Calculated properties

Task: estimate the r²SCAN result for the (0 0 1) facet of Al2 Ge1 La8 [C2/m] (13.4 Å thick layer).
Answer: work function Φ 2.70 eV

Task: estimate the GGA-PBEsol result for the (110) surface of Zr3Ti2Ag [P4/mmm] (4.3 Å film).
Answer: work function Φ 3.94 eV

Task: estimate the GGA-PBEsol result for a (11-20) film of BaMgAu2 (about 14 Å thick (on the ordered crystal's own axes), with Ag for the outermost Au).
Answer: work function Φ 3.26 eV

Task: estimate the HSE result for the (1 0 0) facet of Gd1 Os2 Si2 [I4/mmm] (6.2 Å thick layer).
Answer: work function Φ 4.44 eV

Task: estimate the HISS result for the (1 1 0) facet of Fe5 Ir1 [P4/mmm] (7.9 Å thick layer).
Answer: work function Φ 4.82 eV

Q: What does SOGGA give for a thin film exposing the (001) face of Pd1 Sr2 (thickness of about 10 Å, with substitution of the outermost Sr by Ca)?
A: The work function Φ is 2.53 eV.

Task: estimate the HSE06+D3(BJ) result for a sheet of In2Sb2S3Te3 [Pm] (2 layers) (remark: doubtful).
Answer: work function Φ 5.26 eV

Task: estimate the r²SCAN result for the (001) surface of AgAl3 [P4/nmm] (15.8 Å film).
Answer: work function Φ 4.75 eV

Task: estimate the GGA-PBEsol result for the (1 1 0) facet of Bi1 Sn2 Sr2 [Cmmm] (8.7 Å thick layer).
Answer: work function Φ 3.15 eV

Task: estimate the r²SCAN result for the (1 1 0) facet of Ir5 Mo1 [C2/m] (10.4 Å thick layer).
Answer: work function Φ 5.31 eV

Q: What does optB88-vdW give for the (1 0 0) facet of Au1 Cu2 Zn1 [I-4m2] (3.8 Å thick layer)?
A: The work function Φ is 4.89 eV.

Experiment gives FeSi2 (Cmce) a work function of 4.7 eV (film, ultraviolet photoelectron spectroscopy).
Q: What does LDA give for the (001) surface of FeSi2 [P4/mmm] (5.1 Å film)?
A: The work function Φ is 5.34 eV.